Simulation summary

V2Rh3 (Immm), (001) surface, 13.7 Å film by HSE06 hybrid DFT → DOS near E_F (about ±0.2 eV) 0.671 states/eV per atom
ScIrGa2, (110) film, about 8 Å thick (on the ordered crystal's own axes), with Mg for the outermost Sc by DFT-LDA → calculated electronic band gap 0.0 eV
Pt₃Cu, thin film exposing the (110) face, ~10 Å thick ({100} of the parent cubic lattice) by HSE06 hybrid DFT → DOS near E_F (about ±0.2 eV) 0.751 states/eV per atom
ZrTiMo₂C₄(010) (C2/m), 4.6 Å thick by DFT-LDA → DOS near E_F (about ±0.2 eV) 0.446 states/eV per atom
ScIrCoSn(110) (F4̄3m), 6.7 Å thick by HSE06 hybrid DFT → DOS near E_F (about ±0.2 eV) 0.296 states/eV per atom, DOS spin polarization near E_F 40.38 %, maximum spin magnetic moment on a single atom 1.768 μB
TaSn₂(101) (I4/mcm), 8.6 Å thick by DFT (PBEsol) → surface formation energy 1.3 J m-2
Al₆PAs₅ (C222), V_Al⁰ defect (next to 4 As), 48-atom host supercell by HSE06 hybrid DFT → calculated largest spacing between adjacent energy levels near the Fermi level 0.967 eV, calculated occupied-unoccupied gap 0.706 eV, total spin moment per cell 3 μB, maximum spin magnetic moment on a single atom 0.352 μB
scheelite-type BaWO₄ (I4₁/a), Na_W defect, on 1 of 8 sublattice sites by r2SCAN meta-GGA (remark: doubtful) → ΔE_sub 14.0 eV
Y₂IrSi₂ (C2/m), Ag_Ir defect, on 1 of 6 sublattice sites by r2SCAN+rVV10 → ΔE_sub 1.9 eV
Rb₂CaMgBi₂ (P4̄m2), Rb_Ca⁰ defect, 24-atom cell, chemical potentials of the pure elements by HSE06 hybrid DFT (remark: doubtful: it includes the strain energy of another functional's geometry) → formation enthalpy 2.8 eV
VWMo₂Si₈(010) (Cmm2), 11.7 Å thick by HISS+SOC → DOS near E_F (about ±0.2 eV) 0.295 states/eV per atom
LaVO₃ (R3̄c), Vac_V⁰ defect, 30-atom host supercell by r2SCAN meta-GGA (remark: not the ground state) → DOS near E_F (about ±0.4 eV) 0.289 states/eV per atom, DOS spin polarization near E_F 99.82 %, total spin moment per cell 7 μB, maximum spin magnetic moment on a single atom 1.394 μB
NaLiTe (P4/nmm), (100) surface, 9.0 Å film by DFT (PBEsol) → CBM depth below vacuum 2.5 eV
CaZnP(001) (C2/m), 12.5 Å thick by DFT (PBEsol) → calculated lowest direct bandgap 0.938 eV
CrPS4 (C2/m) by vdW-DF-C09 → maximum spin magnetic moment on a single atom 2.943 μB; vs measured: ordered moment = 2.8 μB (for Cr, 3 K, neutron powder diffraction)
CsLiPbSe2, (001) film, about 10 Å thick (on the ordered crystal's own axes), with Rb for the outermost Cs by DFT (PBEsol) → calculated lowest direct bandgap 1.627 eV